Calculated properties

| Compound | Space group | Theory | Remark | Result | experimental value |
|---|---|---|---|---|---|
| LaV3Sb4 | Cm | r2SCAN | - | highest magnetic moment on any atom 1.91 μ_B; magnetization 0.00 T; magnitude of the spin polarization at the Fermi level 0.00 % | - |
| technetium manganese boride (TcMn2B) | I-4, No. 82 | r2SCAN | - | highest magnetic moment on any atom 2.80 μ_B; magnetization 0.01 T; magnitude of the spin polarization at the Fermi level 28 %; energy gain of the FM state over the most stable alternative spin configuration -93 meV per magnetic atom | - |
| Ca$_3$O$_{12}$Se$_3$ | P1 | r2SCAN | - | highest magnetic moment on any atom 0.25 μ_B; magnetization 0.00 T | - |
| Cr$_2$PdRb$_2$Te$_4$ | Fddd | r2SCAN+rVV10 | - | highest magnetic moment on any atom 3.52 μ_B; magnetization 0.00 T; energy gain of the FM state over the most stable alternative spin configuration -74 meV per magnetic atom | - |
| RuK$_3$O$_3$ | P4$_2$/mnm | r2SCAN | - | highest magnetic moment on any atom 1.55 μ_B; magnetization 0.00 T; energy gain of the FM state over the most stable alternative spin configuration -89 meV per magnetic atom | - |
| ZrTi3Cr2Mn3Fe3 | P3m1 | r2SCAN | the magnetic order is undecided | highest magnetic moment on any atom 2.36 μ_B; magnetization 0.00 T; magnitude of the spin polarization at the Fermi level 0.00 % | - |
| Fe$_2$NbTi | Fm$\bar{3}$m | PBEsol | - | highest magnetic moment on any atom 0.67 μ_B; magnetization 0.19 T; magnitude of the spin polarization at the Fermi level 61 %; energy gain of the FM state over the most stable alternative spin configuration 7 meV per magnetic atom | - |
| Cu4CrSe5 | P-3m1 | r2SCAN+rVV10 | the magnetic order is undecided | highest magnetic moment on any atom 2.94 μ_B; magnetization 0.17 T; magnitude of the spin polarization at the Fermi level 8 %; energy gain of the FM state over the most stable alternative spin configuration 1 meV per magnetic atom | - |
| Cu$_2$BaO$_3$ | I4$_1$/amd | r2SCAN+U | - | highest magnetic moment on any atom 0.61 μ_B; magnetization 0.00 T; energy gain of the FM state over the most stable alternative spin configuration -35 meV per magnetic atom | - |
| GaAgSiO$_5$ | Pc | r2SCAN | the magnetic order is undecided | highest magnetic moment on any atom 0.52 μ_B; magnetization 0.10 T; energy gain of the FM state over the most stable alternative spin configuration 0.0 meV per magnetic atom | - |
| MoCu$_2$O$_3$ | Cm | r2SCAN | - | highest magnetic moment on any atom 0.73 μ_B | - |
| Sr6Ge | P21/c | r2SCAN | the magnetic order is undecided | highest magnetic moment on any atom 0.05 μ_B; magnetization 0.02 T; magnitude of the spin polarization at the Fermi level 14 % | - |
| perovskite potassium vanadium trifluoride | - | r2SCAN+U | - | highest magnetic moment on any atom 2.26 μ_B; magnetization 0.00 T; energy gain of the FM state over the most stable alternative spin configuration -36 meV per magnetic atom | - |
| Cr$_2$WV | P$\bar{3}$m1 | r2SCAN | - | highest magnetic moment on any atom 2.63 μ_B; magnetization 0.00 T; magnitude of the spin polarization at the Fermi level 0.00 % | - |
| yttrium manganese oxide (Y3MnO6) | P21/c, No. 14 | r2SCAN+U | - | highest magnetic moment on any atom 3.22 μ_B; magnetization 0.00 T; energy gain of the FM state over the most stable alternative spin configuration -7 meV per magnetic atom | - |
| YCo3Ti2N4 | R-3m | r2SCAN | - | highest magnetic moment on any atom 1.48 μ_B; magnetization 0.00 T; magnitude of the spin polarization at the Fermi level 0.00 %; energy gain of the FM state over the most stable alternative spin configuration -29 meV per magnetic atom | - |
| AlNi$_2$Fe$_7$ | P4/mmm | r2SCAN | the magnetic order is undecided | highest magnetic moment on any atom 3.01 μ_B; magnetization 0.00 T; magnitude of the spin polarization at the Fermi level 0.00 %; energy gain of the FM state over the most stable alternative spin configuration -2 meV per magnetic atom | - |
| Cu$_2$Eu$_3$Se$_4$ | P$\bar{1}$ | HSE06 | the magnetic order is undecided | highest magnetic moment on any atom 6.88 μ_B; magnetization 0.69 T; energy gain of the FM state over the most stable alternative spin configuration -3 meV per magnetic atom | - |
| SnGa$_2$Fe | P$\bar{1}$ | r2SCAN | the magnetic order is undecided | highest magnetic moment on any atom 2.78 μ_B; magnetization 0.36 T; magnitude of the spin polarization at the Fermi level 18 %; energy gain of the FM state over the most stable alternative spin configuration 2 meV per magnetic atom | - |
| CrY$_6$Ge | Pm | r2SCAN | - | highest magnetic moment on any atom 3.80 μ_B; magnetization 0.10 T; magnitude of the spin polarization at the Fermi level 43 %; energy gain of the FM state over the most stable alternative spin configuration 84 meV per magnetic atom | - |
| Ca$_5$Fe$_2$C$_8$O$_{24}$ | P1 | r2SCAN | - | highest magnetic moment on any atom 3.91 μ_B; magnetization 0.00 T; energy gain of the FM state over the most stable alternative spin configuration -22 meV per magnetic atom | - |
| VCoY$_2$N$_4$ | C2/m | r2SCAN | - | highest magnetic moment on any atom 1.67 μ_B; magnetization 0.12 T; magnitude of the spin polarization at the Fermi level 90 %; energy gain of the FM state over the most stable alternative spin configuration 6 meV per magnetic atom | - |
| BaGd2PdO5 | P4/mbm | r2SCAN | - | highest magnetic moment on any atom 6.84 μ_B; magnetization 0.00 T; energy gain of the FM state over the most stable alternative spin configuration -3 meV per magnetic atom | - |
| BeAl2VO6 | Pnma | r2SCAN+U | the magnetic order is undecided | highest magnetic moment on any atom 0.79 μ_B; magnetization 0.13 T; energy gain of the FM state over the most stable alternative spin configuration 0.0 meV per magnetic atom | - |
| AlGaCo | I4/mmm | r2SCAN | - | highest magnetic moment on any atom 0.73 μ_B; energy gain of the FM state over the most stable alternative spin configuration -14 meV per magnetic atom | - |
| PdCoSe$_2$ | P4$_2$/mmc | PBEsol | - | highest magnetic moment on any atom 1.31 μ_B; magnetization 0.00 T; magnitude of the spin polarization at the Fermi level 0.00 %; energy gain of the FM state over the most stable alternative spin configuration -51 meV per magnetic atom | - |
| Nb5CrC5 | Cm | r2SCAN | - | highest magnetic moment on any atom 2.07 μ_B; magnetization 0.00 T; magnitude of the spin polarization at the Fermi level 0.00 %; energy gain of the FM state over the most stable alternative spin configuration -9 meV per magnetic atom | - |
| BiGeRuO$_7$ | P1 | r2SCAN+rVV10 | the magnetic order is undecided | highest magnetic moment on any atom 1.51 μ_B; magnetization 0.04 T; magnitude of the spin polarization at the Fermi level 90 %; energy gain of the FM state over the most stable alternative spin configuration -46 meV per magnetic atom | - |
| ammonium trifluorocuprate(II) | Fdd2 | r2SCAN+rVV10 | - | highest magnetic moment on any atom 0.73 μ_B; magnetization 0.00 T; energy gain of the FM state over the most stable alternative spin configuration -61 meV per magnetic atom | - |
| PtCr$_3$N | P$\bar{4}$m2 | r2SCAN | - | highest magnetic moment on any atom 2.47 μ_B; magnetization 0.00 T; magnitude of the spin polarization at the Fermi level 0.00 %; energy gain of the FM state over the most stable alternative spin configuration -366 meV per magnetic atom | - |
| Sn$_2$FeCd$_2$MgO$_8$ | P222$_1$ | HSE06 | - | highest magnetic moment on any atom 3.48 μ_B; magnetization 0.00 T; energy gain of the FM state over the most stable alternative spin configuration -2 meV per magnetic atom | - |
| cupric chloride | I4$_1$/a | r2SCAN | - | highest magnetic moment on any atom 0.58 μ_B; magnetization 0.18 T; energy gain of the FM state over the most stable alternative spin configuration 4 meV per magnetic atom | CuCl2 (monoclinic layered, C2/m): ordered moment 0.5 μB (for Cu, 2 K, neutron powder diffraction) |